r²SCAN gives HfWC in P3m1, no. 156 an elastic constant C13 of 136.9 GPa, an elastic constant C33 of 494.4 GPa, an elastic constant C44 of 124.7 GPa, a direction-averaged Drude plasma frequency of 1.508 eV, a basal-plane Drude plasma energy ħω_p of 1.498 eV and a Drude plasma energy ħω_p along the c axis of 1.526 eV.

GGA-PBEsol predicts that RuCoSi2 in P4/mmm, no. 123 has an elastic constant C13 of 166.9 GPa, an elastic constant C33 of 441.3 GPa, an elastic constant C44 of 77.80 GPa, a Poisson's ratio (Hill) of 0.343, a longitudinal wave speed cL in a polycrystal of 6.912 km/s and a transverse sound velocity vt of the polycrystalline aggregate of 3.381 km/s.

GGA-PBEsol predicts that YAlN2 in P3m1, no. 156 has an elastic constant C13 of 113.5 GPa, an elastic constant C33 of 205.5 GPa, an elastic constant C44 of 35.03 GPa, a Poisson's ratio (Hill) of 0.360, a longitudinal wave speed cL in a polycrystal of 6.788 km/s and a transverse sound velocity vt of the polycrystalline aggregate of 3.179 km/s.

PBE+D3(BJ) predicts that ZnSiN2 in R3m (+1.5% biaxial strain in the (0001) plane) has an elastic constant C13 of 81.25 GPa, an elastic constant C33 of 339.7 GPa, an elastic constant C44 of 74.70 GPa, an E_strain of 5.573 meV atom⁻¹, an average in-plane stress (σxx + σyy)/2 (tensile > 0) of 5.622 GPa and a Poisson's ratio (Hill) of 0.271.

GGA-PBEsol gives PdPtGe in I-4m2 an elastic constant C13 of 160.8 GPa, an elastic constant C33 of 198.7 GPa, an elastic constant C44 of 54.65 GPa, a direction-averaged Drude plasma frequency of 6.776 eV, a basal-plane Drude plasma energy ħω_p of 5.552 eV and a Drude plasma energy ħω_p along the c axis of 8.723 eV.

GGA-PBEsol gives TiWC in P3m1 an elastic constant C13 of 134.2 GPa, an elastic constant C33 of 485.4 GPa, an elastic constant C44 of 103.2 GPa, a direction-averaged Drude plasma frequency of 1.719 eV, a basal-plane Drude plasma energy ħω_p of 1.605 eV and a Drude plasma energy ħω_p along the c axis of 1.928 eV.

GGA-PBEsol gives RuMoCSi in P3m1, no. 156 an elastic constant C13 of 271.7 GPa, an elastic constant C33 of 361.8 GPa, an elastic constant C44 of 129.1 GPa, a direction-averaged Drude plasma frequency of 3.902 eV, a basal-plane Drude plasma energy ħω_p of 4.291 eV and a Drude plasma energy ħω_p along the c axis of 2.978 eV.

GGA-PBEsol gives ScS in P63/mmc an elastic constant C13 of 83.84 GPa, an elastic constant C33 of 203.8 GPa, an elastic constant C44 of 93.95 GPa, a direction-averaged Drude plasma frequency of 4.028 eV, a basal-plane Drude plasma energy ħω_p of 3.717 eV and a Drude plasma energy ħω_p along the c axis of 4.586 eV.

r²SCAN predicts that white tin (Sn) has an elastic constant C13 of 36.39 GPa, an elastic constant C33 of 90.76 GPa, an elastic constant C44 of 26.45 GPa and a Poisson's ratio (Hill) of 0.309. Measurements on Sn (I41/amd) find a C13 of 36.42 GPa (β, single crystal, 77 K), a C33 of 90.6 GPa, a C44 of 22 GPa (tetragonal, single crystal, 298 K, adiabatic) and a Poisson's ratio of 0.33 (tetragonal, 298 K).

GGA-PBEsol gives ordered CdS0.5Se0.5 in P-4m2, no. 115 ((001)-plane biaxial strain: -1.6%) an elastic constant C13 of 52.83 GPa, an elastic constant C33 of 76.65 GPa, an elastic constant C44 of 22.96 GPa, an E_strain of 2.061 meV atom⁻¹, an average in-plane stress (σxx + σyy)/2 (tensile > 0) of -0.802 GPa and a Poisson's ratio (Hill) of 0.377.

GGA-PBEsol gives MgInAlO4 in R3m, no. 160 an elastic constant C13 of 115.3 GPa, an elastic constant C33 of 268.0 GPa, an elastic constant C44 of 70.30 GPa, a Poisson's ratio (Hill) of 0.322, a longitudinal wave speed cL in a polycrystal of 7.266 km/s and a transverse sound velocity vt of the polycrystalline aggregate of 3.724 km/s.

GGA-PBEsol gives ScGaAlN3 in P3m1, no. 156 an elastic constant C13 of 93.92 GPa, an elastic constant C33 of 505.0 GPa, an elastic constant C44 of 118.3 GPa, a Poisson's ratio (Hill) of 0.244, a longitudinal wave speed cL in a polycrystal of 8.946 km/s and a transverse sound velocity vt of the polycrystalline aggregate of 5.202 km/s.